When Rb₂HgSnS₄ (space group #5) is calculated with r2SCAN+rVV10, the net magnetization is 0.00 Bohr magnetons per atom.
When a (112)-oriented Ca₂ZnGe₃ surface (space group #70) is calculated with r2SCAN meta-GGA, the specific surface energy is 0.65 J m-2.
When Li₃Sc(BO₃)₂ (space group #14) is calculated with HSE06 hybrid DFT, the calculated VBM–CBM gap is 6.70 eV.
When the (104) surface of CuPdS2 (space group P42/mmc) is calculated with r2SCAN meta-GGA, the electron work function is 5.40 eV.
We ran HSE06 hybrid DFT on NaGdO₂ (space group #141) and found that its calculated VBM–CBM gap is 5.45 eV.
We ran the RPA on the volume (on r2SCAN's orbitals) on Th2C2Sb (space group C2/c) and found that its RPA atomic volume is 21.82 Å3/atom.
When BaB₂Se₄ (space group #66) is calculated with r2SCAN+rVV10, the bulk modulus B is 39 GPa.
We ran r2SCAN, from the elastic constants on BiCo₂O₆ (space group #162) and found that its polycrystalline longitudinal sound velocity is 5.72 km s⁻¹, its shear-wave speed in the polycrystal is 3.43 km s⁻¹ and its Debye temperature θD calculated from elastic constants is 509 K.
Measurements on Cs3Sb2Br9 (P-3m1) find an optical gap of 2.52 eV (powder, absorption edge). We ran HSE06 hybrid DFT on Cs₃Sb₂Br₉ (space group #164) and found that its calculated VBM–CBM gap is 2.38 eV.
We ran HSE06 hybrid DFT on KLiZrS₃ (space group #63) and found that its V/N is 22.1 Å3/atom.
When HgGeS (space group #11) is calculated with r2SCAN+rVV10, the V/N is 24.3 Å3/atom.
When a (100)-oriented Li₂BiSe₃ surface (space group #2) is calculated with r2SCAN meta-GGA, the specific surface energy is 0.23 J m-2.
When BaLa₄Cu₄FeO₁₃ (space group #83) is calculated with r2SCAN+rVV10, the maximum atomic magnetic moment μ_max is 3.65 μB, the spontaneous magnetization is 0.00 T, the absolute DOS spin polarization at EF is 0.00 % and the E(lowest non-FM order) − E(FM) is -101 meV per magnetic atom.
We ran r2SCAN+rVV10 on Cs₂SiI₆ (space group #225) and found that its net magnetization is 0.00 Bohr magnetons per atom.
We ran r2SCAN+rVV10 on Ca6ZrSe8 (space group Fm-3m) and found that its shear modulus G is 32 GPa and its E is 79 GPa.
When a (102)-oriented ordered In₀.₅Ga₀.₅N surface (space group #122) is calculated with r2SCAN+rVV10, the specific surface energy is 1.94 J m-2.
When Sr(N₃)₂ (space group #70) is calculated with HSE06 hybrid DFT, the V/N is 15.2 Å3/atom.
When LaNb₄O₆ (space group #123) is calculated with r2SCAN meta-GGA, the V/N is 12.7 Å3/atom.
We ran diffusion Monte Carlo on cohesion (with LDA's fixed nodes) on Na3BO3 (space group P21/c) and found that its cohesive energy E_coh from diffusion quantum Monte Carlo is 4.65 eV atom⁻¹.
We ran r2SCAN meta-GGA on SbSiTe₃ (space group #148) and found that its V/N is 34.2 Å3/atom.
When Co₈H (space group #164) is calculated with r2SCAN meta-GGA, the V/N is 9.7 Å3/atom.
When LaZn₃Al (space group #107) is calculated with r2SCAN meta-GGA, the density is 6.10 g/cm3, the E_hull (compound itself excluded from the hull) is 18 meV per atom, the energy of cohesion is 2.81 eV atom⁻¹ and the DOS(EF) is 0.39 per eV per atom.
We ran r2SCAN+rVV10 on TlHgSbTe₃ (space group #36) and found that its E_f is -0.20 eV atom⁻¹.
We ran DD-RSH-CAM on LaI₄ (space group #2) and found that its calculated DD-RSH-CAM band gap is 2.68 eV.
When MgZn3S4 (space group P-43m) is calculated with G₀W₀@r2SCAN, the calculated minimum direct gap minus fundamental gap from G0W0, excluding exciton binding is 0.00 eV.
When omega-phase Zr is calculated with r2SCAN meta-GGA, the net magnetization is 0.00 Bohr magnetons per atom.
When CaZnSiO4·H2O (space group Cc) is calculated with r2SCAN+rVV10, the bulk modulus B is 100 GPa.
As measured, Mn3AlC (Pm-3m) has an ordered moment of 1.25 μB (perovskite type, for Mn) and a net moment of 0.72 μB/atom (extrapolated to 0 K, from the saturation magnetisation, on an induction-melted alloy). We ran r2SCAN meta-GGA on Mn₃AlC (space group #221) and found that its maximum atomic magnetic moment μ_max is 2.96 μB, its spontaneous magnetization is 0.00 T, its absolute DOS spin polarization at EF is 0.00 % and its E(lowest non-FM order) − E(FM) is -16 meV per magnetic atom.
We ran r2SCAN meta-GGA on CeY₄S₇ (space group #8) (remark: the magnetic order is undecided) and found that its maximum atomic magnetic moment μ_max is 0.99 μB, its spontaneous magnetization is 0.00 T and its absolute DOS spin polarization at EF is 0.00 %.
We ran r2SCAN+U on Li₂TiWO₆ (space group #146) (no spin) and found that its E_f is -2.64 eV atom⁻¹.
We ran r2SCAN meta-GGA on a (0001)-oriented Mn₃Fe₂Si₃ surface (space group #193) and found that its electron work function is 4.03 eV.
We ran r2SCAN meta-GGA on Ca₂CuGe₂ (space group #12) and found that its electron-phonon resistivity at 300 K is 30.6 μΩ cm.